Computed values

Calculations on orthorhombic MgSnZn2O4 (Pmm2, orthorhombic) with vdW-DF2 yield a mean atomic volume of 15 A^3/atom.
With PBEsol, we obtain for orthorhombic OsBiSb (Pmn2_1, orthorhombic) a mean atomic volume of 23 A^3/atom.
Calculations on TaTiMo2 (Cmmm) with r2SCAN yield a mean atomic volume of 16 A^3/atom.
With PET-OMat-S (machine-learned potential), we obtain for trigonal Zr4Sn2CN (P-3m1, trigonal) a mean atomic volume of 18 A^3/atom.
With GAM, we obtain for quartz (SiO2) (P3_221, trigonal) (+1.5% uniaxial deformation along [0001]) a mean atomic volume of 13 A^3/atom. Experiment gives unstrained SiO2 (P3221) a volume of 12.58 Å³/atom (298 K, diffraction).
With vdW-DF2, we obtain for RbKPdBr4 (Pmmm) a mean atomic volume of 36 A^3/atom.
Calculations on rhombohedral Zr2CrFe3 (R-3m, rhombohedral) with r2SCAN+rVV10 (remark: not the ground state; doubtful) yield a mean atomic volume of 15 A^3/atom.
Calculations on monoclinic In2BaCl2Br2 (C2/m, monoclinic) with r2SCAN+rVV10 yield a mean atomic volume of 36 A^3/atom.
With r2SCAN+rVV10, we obtain for tetragonal YScSe2 (P4/mmm, tetragonal) a mean atomic volume of 22 A^3/atom.
Calculations on Pt2CuAl5 (Pm) with r2SCAN yield a mean atomic volume of 15 A^3/atom.
Calculations on tetragonal Sr3ZnO4 (I-42m, tetragonal) with PET-MAD-S 1.6 (machine-learned potential) yield a mean atomic volume of 16 A^3/atom.
Calculations on trigonal Cs2SrMnBr6 (P-3m1, trigonal) with r2SCAN+rVV10 yield a mean atomic volume of 36 A^3/atom.
With MACE-MPA-0 (machine-learned potential), we obtain for rhombohedral LiScPb2O6 (R3, rhombohedral) a mean atomic volume of 13 A^3/atom.
Calculations on monoclinic AgHgPSe4 (Pc, monoclinic) with r2SCAN yield a mean atomic volume of 25 A^3/atom.
Calculations on CrAu4 (C2/m) (+4.5% biaxial strain in the (001) plane) with MS-PBEl yield a mean atomic volume of 17 A^3/atom.
Calculations on tetragonal Sc2Zr2FeRuCo2 (I4mm, tetragonal) (biaxial ε_∥ = +1.2%, (001) plane) with r2SCAN+rVV10 yield a mean atomic volume of 16 A^3/atom.
Calculations on Ta4W (R-3m) with HSE06 yield a mean atomic volume of 18 A^3/atom.
With HISS, we obtain for Sc2HfO (Cmmm) a mean atomic volume of 17 A^3/atom.
Calculations on tetragonal Zr4C3N (P4/mmm, tetragonal) with PBEsol yield a mean atomic volume of 13 A^3/atom.
With PBEsol, we obtain for rhombohedral Mg2Cd3S5 (R-3m, rhombohedral) (biaxial ε_∥ = +2%, (10-10) plane) a mean atomic volume of 19 A^3/atom.
Calculations on Pb4GeTe5 (Immm) with HSE06 yield a mean atomic volume of 33 A^3/atom.
With HSE12s, we obtain for orthorhombic Sc9Ni2Pd (Immm, orthorhombic) a mean atomic volume of 21 A^3/atom.
Calculations on cubic CaPb3F8 (Pm-3m, cubic) with r2SCAN yield a mean atomic volume of 16 A^3/atom.
Calculations on trigonal Ga2AlN2As (P3m1, trigonal) (under 6 GPa pressure) with r2SCAN+SOC yield a mean atomic volume of 14 A^3/atom.